First-principles data

| Formula | Space group | System | Theory | Remark | Result | experiment |
|---|---|---|---|---|---|---|
| RhTaSb | F-43m | - | r²SCAN | - | largest atom-resolved magnetic moment 0.49 Bohr magnetons; saturation magnetisation μ_0M_s 0.16 T; unsigned degree of spin polarisation at EF 43 %; energy by which FM order is favored over the best competing order 21.9 meV per magnetic atom | - |
| NiVSb2 | Pmma | - | r²SCAN | - | volume 19.0 Å³/atom | - |
| Ca3SiO5 | P4/mmm | NM calculation | r²SCAN | - | formation enthalpy -3.17 eV atom⁻¹ | Ca3SiO5 (phase not stated): formation enthalpy -688.4 kcal/mol (298 K) |
| WB | Fm-3m | - | r²SCAN | - | bulk modulus K 319 GPa | WB (I41/amd): bulk modulus 381 GPa (powder, radial X-ray diffraction in a diamond anvil cell to 36 GPa) |
| RhLaSi | P4/nmm | - | r²SCAN+rVV10 | - | largest atom-resolved magnetic moment 0.05 Bohr magnetons; energy by which FM order is favored over the best competing order 4.4 meV per magnetic atom | - |
| FeMnCsS3 | C222_1 | - | r²SCAN+rVV10 | - | calculated min. direct gap 0.84 eV | - |
| CoNiLu2O6 | P2_1/c | - | r²SCAN+U | - | volume 10.3 Å³/atom | - |
| BaB6 | Pm-3m | - | GGA-PBE | - | total magnetic moment per atom 0.00 μB/atom | - |
| phenakite-type BeLi2F4 | - | - | G0W0 with the Bethe-Salpeter equation (from r²SCAN) | - | calculated optical band gap (G0W0-BSE) 11.34 eV; lowest direct exciton energy (G0W0+BSE) 11.35 eV; calculated binding energy of the exciton associated with the optical gap 1.94 eV | - |
| CuCaSr | P2_1/m | - | r²SCAN | - | volume 34.5 Å³/atom | - |
| spodumene (AlLiSi2O6) | - | - | r²SCAN | - | density 3.17 g cm⁻³; energy relative to the most stable decomposition products 7 meV atom⁻¹; cohesive energy 6.18 eV atom⁻¹ | density 3.2 g/cm³ (spodumene, specific gravity of mineral) |
| Th2Li2CAs2 | R-3m | - | r²SCAN | - | calculated E_gap 0.18 eV | - |
| FeNa2Cl4 | Pbam | - | r²SCAN+U+rVV10 | - | formation enthalpy -1.71 eV atom⁻¹ | - |
| V3BrCl5 | Cm | - | r²SCAN | - | density 3.57 g cm⁻³; energy relative to the most stable decomposition products 63 meV atom⁻¹; cohesive energy 4.01 eV atom⁻¹ | - |
| Bi4Ba8H2O | I4/mmm | - | r²SCAN+rVV10 | - | total magnetic moment per atom 0.00 μB/atom | - |
| RbClO4 | P2_1/m | - | r²SCAN | - | total magnetic moment per atom 0.00 μB/atom | - |
| AgK2AsSe4 | I-42m | - | r²SCAN+rVV10 | - | density 4.46 g cm⁻³; energy relative to the most stable decomposition products 19 meV atom⁻¹; cohesive energy 3.04 eV atom⁻¹ | - |
| half-Heusler PtTmSb | - | - | r²SCAN | - | volume 23.0 Å³/atom | - |
| NbRuLi2O6 | R3 | - | r²SCAN | - | largest atom-resolved magnetic moment 1.44 Bohr magnetons; saturation magnetisation μ_0M_s 0.00 T; energy by which FM order is favored over the best competing order -48 meV per magnetic atom | - |
| PdCs2ClF5 | I4mm | - | r²SCAN | - | total magnetic moment per atom 0.00 μB/atom | - |
| PtRh5Ni3 | Cmmm | - | r²SCAN | the magnetic order is undecided | total magnetic moment per atom 0.44 μB/atom | - |
| AsI2F3 | I-4 | - | r²SCAN+D4 | - | formation enthalpy -1.41 eV atom⁻¹ | - |
| MoWTa2C3 | R3m | NM calculation | r²SCAN | - | density 13.73 g cm⁻³; cohesive energy 7.89 eV atom⁻¹; DOS at the Fermi level 0.334 per eV per atom | - |
| CoRb2S3 | C2/m | - | r²SCAN | - | volume 29.5 Å³/atom | - |